DFT results

With LDA, we obtain for HfSSe (space group P3m1) a volume of 22.2 Å^3/atom. Calculations on KNaSiAs2 (space group C2) with PBE yield a volume of 27.9 Å^3/atom. Calculations on silver indium telluride chalcopyrite with PET-MAD-S 1.6 (machine-learned potential) yield a volume of 34.0 Å^3/atom. When it is measured, the volume is 33.02 Å³/atom (diffraction). With r²SCAN, we obtain for β-tin telluride a volume of 32.3 Å^3/atom. In experiments on it, the volume is 31.55 Å³/atom (diffraction). With PBEsol, we obtain for GaAl2Sb3 (space group Cm) a volume of 29.1 Å^3/atom. With PET-MAD-S 1.6 (machine-learned potential), we obtain for MgPb (space group Pmma) (remark: doubtful) a volume of 25.6 Å^3/atom. Calculations on CoNiSi4 (space group Pmmn) with GFN1-xTB (tight binding) (remark: doubtful: it relaxed to a cell whose proportions differ from the given one's by over 8%) yield a volume of 14.5 Å^3/atom. With r²SCAN, we obtain for CdSnSi2O7 (space group C2) a volume of 12.0 Å^3/atom. With PBEsol, we obtain for Pd2As (space group P-62m) a volume of 15.2 Å^3/atom. Experimentally, Pd2As (Cmc21) has a volume of 14.98 Å³/atom (diffraction). Calculations on PbSi5GeC5 (space group Cm) with LDA yield a volume of 12.5 Å^3/atom. With PBE+D3(BJ), we obtain for Zn3O2S (space group Imm2) a volume of 14.3 Å^3/atom. With PBEsol, we obtain for Hf3Ru3BiAs2 (space group P3) a volume of 17.1 Å^3/atom. With SevenNet-0 (machine-learned potential), we obtain for MgZn3O4 (space group Pm-3m) a volume of 10.1 Å^3/atom. Calculations on w-aluminum nitride with MACE-MPA-0 (machine-learned potential) yield a volume of 10.7 Å^3/atom. When AlN (P63mc) is measured, the volume is 10.43 Å³/atom (diffraction). Calculations on Ti2WN3 (space group C2/m) with PBE yield a volume of 9.8 Å^3/atom. Calculations on Sr2ZrTiO6 (space group Fm-3m) with LDA+U yield a volume of 12.6 Å^3/atom.